Simulation summary

Q: What does PBEsol+SOC give for LaY3Ag2 (P4/mmm) (uniaxial [110] strain of +2.4%)?
A: The volume is 27 Å³/atom.

Q: What does DFT-PBEsol give for tetragonal PdF2 (starting from orthorhombic Pnnm)?
A: The volume is 13 Å³/atom.
In the lab, it shows a volume of 13.87 Å³/atom (diffraction).

Q: What does DFT (r2SCAN) give for Ni4In3Sn2Sb (P3m1)?
A: The volume is 19 Å³/atom.

Q: What does SevenNet-l3i5 (machine-learned potential) give for TiAlTa2O8 (I-4)?
A: The volume is 10 Å³/atom.

Task: estimate the SCAN+rVV10 result for KMgCl3 (Pm-3m).
Answer: volume 24 Å³/atom

Task: estimate the DFT-PBEsol result for Ti5Co3 (P4/mmm) (under 12 GPa).
Answer: volume 13 Å³/atom

Task: estimate the DFT-PBEsol result for TiPdGe (Pnma) (under 20 GPa).
Answer: volume 14 Å³/atom
As measured, TiPdGe (P-62m) at ambient pressure has a volume of 15.52 Å³/atom (293 K, diffraction).

Task: estimate the rigid-ion Morse (force field) result for TiMnO3 (R3c).
Answer: volume 11 Å³/atom
Experimentally, TiMnO3 (R-3) has a volume of 10.89 Å³/atom (diffraction).